[PET-MAD-S 1.6 (machine-learned potential)] Zn6SSe5 (No. 156) (remark: without LO-TO splitting): highest zone-center phonon frequency = 315 cm-1
[LDA] yttrium monoaluminate (No. 167): volume = 10 Å³/atom; vs measured: YAlO3 (P63/mmc): volume 12.34 Å³/atom (diffraction)
[GGA-PBE] HfZr3N4 (Cmmm), -0.8% biaxial strain in the (010) plane: density of states within about 0.2 eV of the Fermi level = 0.336 states/eV per atom, energy relative to the unstrained cell = 3.122 meV/atom, mean in-plane stress, positive in tension = -5.179 GPa
[GGA-PBEsol] ScAlPAs (No. 31): lowest optical phonon at the zone centre (negative if imaginary) = 33.57 cm⁻¹
[HSE06@PBE] AlNO4 (No. 82): calculated band gap = 8.0 eV
[HSE06@PBE] Cd2ZnSeTe2 (P3m1), +0.75% biaxial strain in the (0001) plane: calculated band gap = 1.2 eV
[GGA-PBE] InGaAlAs3 (No. 44), -0.5% uniaxial strain parallel to [010]: longest distance from In to its first shell of neighbours = 2.642 Å, mean transverse strain = 0.124 %
[PBE+D3(BJ)] B2NP (P3m1): volume = 10 Å³/atom
[Stillinger-Weber (force field)] Cd3S2Se (No. 119): elastic constant C44 = 42.54 GPa, Poisson's ratio (Hill average) = 0.235, longitudinal speed of sound in a polycrystal = 4.589 km/s, transverse speed of sound in a polycrystal = 2.703 km/s, elastic Debye temperature = 301.9 K
[GGA-PBEsol] ordered CdS0.5Se0.5 (No. 156), +1.5% uniaxial strain parallel to [0001]: energy relative to the unstrained cell = 1.103 meV/atom, uniaxial stress, positive in tension = 0.977 GPa
[PBE+U] Sr4Mn9O17 (No. 5): formation energy = -2.3 eV/atom
[MACE-MPA-0 (machine-learned potential)] Ru2CoNiSi8 (No. 160), at 4 gigapascals: volume = 14 Å³/atom
[revPBE] Ga2Al3BN6 (No. 156): mean electron effective mass = 0.32 m_e
[GGA-PBEsol] Sn2Pd (No. 139): density of states within about 0.2 eV of the Fermi level = 0.500 states/eV per atom, mean Fermi velocity = 8.400 10⁵ m/s
[GGA-PBEsol] YFe3GaBi (No. 187), +1.5% uniaxial strain parallel to [1-100]: volume = 17 Å³/atom
[GFN1-xTB (tight binding)] GeSi5 (Pmma), -1.6% uniaxial strain along [010]: volume = 22 Å³/atom